monoclinic W₉Ge₆Si₁₀Sb₂ (Cm, #8), intermediate pair by PET-MAD-S 1.6 (machine-learned potential) => pair binding energy (negative = bound) -0.202 eV
rhombohedral ordered Ga₀.₇₅Al₀.₂₅As (R3m, #160) by PET-OMAD-S (machine-learned potential) => E_form -0.34 eV/atom
Zn4SO3 (P-43m), neutral Zn vacancy, 32-atom cell, from the pure elements by SevenNet-0 (machine-learned potential) => energy of formation 3.45 eV
cubic Ba₂ZnMoO₆ (Fm3̄m, #225), nitrogen incorporated on the oxygen sublattice, on 1 of 24 sublattice sites by PBE => a-axis length 8.192 Å, average bond length at the dopant site (2 nearest neighbors) 1.926 Å, relative change in volume per atom 0.430 %
TaNb3N4 (Imm2), (100) surface, 5.9 Å film by PBEsol => specific surface energy 2.89 J m⁻²
tetragonal ordered Mo₀.₂₅W₀.₇₅GeSi (I4mm, #107) by rev-vdW-DF2 => density of states N(E) averaged over approximately E_F ± 0.4 eV 0.205 states/eV per atom
trigonal MgZn₂S₂Se (P3m1, #156), iodine incorporated on the selenium sublattice, at a (0001) biaxial strain of +1.5% (ordered structure's axes), site fraction 1/4 by PET-OMat-S+D3(BJ) (machine-learned potential) => substitution energy 1.09 eV
monoclinic TiIrSi₂ (P2₁/m, #11), (010) facet, 8.0 Å thick film by r2SCAN => workfunction 4.87 eV
cubic ZnTe (zinc telluride) (F4̄3m, #216) by bond-order (force field) => atomic volume 27.4 A^3/atom [experiment: volume 28.08 Å³/atom (diffraction)]
rhombohedral PtCu₄ (R3̄m, #166), (101̄1) facet, 6.7 Å thick film by LDA => density of states N(E) averaged over approximately E_F ± 0.2 eV 0.420 states/eV per atom
monoclinic Cd₂ZnSTe₂ (Cm, #8), (010) facet, 8.8 Å thick film by Stillinger-Weber (force field) => specific surface energy 0.71 J m⁻²
TaSi₂ (tantalum disilicide), (001)-oriented film, approximately 8 Å thick by MS2 (remark: doubtful) => density of states at the Fermi level 0.388 states/eV per atom
SnPt3S2Se6 (P2/m), sheet, 2 layers by rev-vdW-DF2 => VBM depth below vacuum 5.45 eV
rhombohedral bismuth selenide (R3̄m, #166), isolated sheet, 3L by LDA => conduction band minimum below the vacuum level 5.29 eV
M'-yttrium tantalate (P2/c, #13), fluorine incorporated on the oxygen sublattice (4-fold site), on 1 of 16 sublattice sites by PBE => calculated largest energy gap near the Fermi level 3.901 eV, calculated energy separation between the highest filled and lowest empty states 0.131 eV [experiment: undoped YTaO4 (P2/c): band gap 5.1 eV (powder, absorption edge and luminescence excitation)]
monoclinic ordered Ga₀.₅Al₀.₅P (Pm, #6), neutral gallium monovacancy (site 3 of 3), 24-atom simulation cell, with respect to the elemental phases by PBE (remark: doubtful: it includes the strain energy of another functional's geometry) => energy of formation 4.20 eV